{"formula": "Ca2 Cd3 O6 Sr1", "sg": "#12", "xc": "DFT-r2SCAN", "maximum phonon frequency at Γ (simulation cell) [cm-1]": 474.3, "ΔH_mix relative to SrCa5O6 (C2/m) and SrCd5O6 (C2/m) [meV atom⁻¹]": -8.793}
{"formula": "Ta5Cr", "sg": "P-3m1", "xc": "DFT-PBEsol", "softest optical mode frequency at q = 0 (negative if unstable) [cm-1]": 104.8}
{"formula": "F3 Ga1 V1", "sg": "#221", "xc": "DFT-r2SCAN", "average volume per atom [Å^3/atom]": 13.9}
{"formula": "Au2 La1 Zn2", "sg": "#139", "case": "+0.5% uniaxial strain along [001]", "xc": "DFT-PBEsol", "average volume per atom [Å^3/atom]": 20.3}
{"formula": "Ag1 Pd1 Pt1 Ta1", "sg": "#119", "xc": "DFT-r2SCAN", "ab-plane ρ × λ [10⁻¹⁶ Ω m²]": 8.959, "ρλ along the c-axis [10⁻¹⁶ Ω m²]": 36.66}
{"formula": "CoPd3", "sg": "Pm-3m", "xc": "DFT-PBEsol", "net magnetic moment μ [Bohr magnetons per atom]": 0.79, "measured": "CoPd3 (phase not stated): saturation moment per atom 0.85 μB (extrapolated to 0 K and infinite field, magnetic induction)"}
{"formula": "MoS2", "sg": "P-6m2", "xc": "r2SCAN+rVV10", "remark": "without LO-TO splitting", "highest phonon wavenumber at q = 0 (without LO–TO splitting) [cm-1]": 471, "measured": "MoS2 (P63/mmc): highest zone-centre phonon 470 cm⁻¹ (300 K, infrared reflectivity)"}
{"formula": "Hg2 Mg1 Te3", "sg": "#44", "xc": "DFT-r2SCAN", "softest optical mode frequency at q = 0 (negative if unstable) [cm-1]": 21.71, "average lattice thermal conductivity at 300 K [W/m-K]": 0.977, "mean κ_lat of the monoisotopic crystal at T = 300 K [W/m-K]": 0.981}
{"formula": "Hg1 Rb2 Sn1 Te4", "sg": "#121", "xc": "DFT-PBEsol", "elastic stiffness coefficient c33 [GPa]": 40.90, "elastic stiffness coefficient c44 [GPa]": 5.37, "ν (Hill average)": 0.297, "longitudinal wave speed cL in a polycrystal [km/s]": 2.190, "speed of sound (shear waves, polycrystal) [km/s]": 1.176, "θD from elastic constants [K]": 119.3}
{"formula": "Mg1 Rh1 Zr2", "sg": "#99", "xc": "DFT-PBEsol", "average volume per atom [Å^3/atom]": 19.2}
{"formula": "Cu1 In1 Zr6", "sg": "#200", "xc": "DFT-r2SCAN", "electron-phonon coupling constant λ": 0.595, "electronic MFP λe (T = 300 K) [nm]": 3.788}
{"formula": "Cd1 Pb1 Se4 Sn2", "sg": "#10", "case": "-0.8% biaxial strain in the (001) plane", "xc": "DFT-PBEsol", "remark": "without LO-TO splitting", "highest phonon wavenumber at q = 0 (without LO–TO splitting) [cm-1]": 153}